compound	space group	system	method	remark	result	observed
monoclinic ordered W0.75Mo0.25STe0.25Se0.75	No. 6	-	DFT-LDA	-	calculated band gap 0.61 eV	-
monoclinic GeSi2N4	No. 11	-	LAK	doubtful: it includes the strain energy of another functional's geometry	formation energy -0.89 eV atom⁻¹	-
tetragonal barium zirconate	No. 140	-	PBE0@PBE	-	calculated Eg^dir 5.745 eV	BaZrO3 (cubic perovskite, Pm-3m): smallest direct gap 4.86 eV (UV-visible transmittance)
monoclinic Ga4In2PSb5	No. 6	neutral Ga vacancy defect (site 4 of 4), 24-atom cell	DFT (PBE)	-	average displacement of first-nearest-neighbor atoms away from the defect site -0.226 angstrom; max. displacement of host atoms 0.615 angstrom	-
trigonal Sn5SiGe6	No. 157	-	DFT (PBE)	-	formation energy 0.05 eV atom⁻¹	-
tetragonal Cu2Rh	No. 139	(001)-oriented surface, 16.4 Å film	DFT (PBEsol)	-	E_vac − EF 4.38 eV	-
alpha-GeSe	Pnma	sheet, 2 layers	HSE06@PBE	-	calculated Eg^dir 1.498 eV	GeSe (Pnma): smallest direct gap 1.52 eV (nanostructure, 4 layers, diffuse reflectance)
orthorhombic aluminum niobate	No. 36	-	HSE06@PBE	-	calculated band gap 5.02 eV	-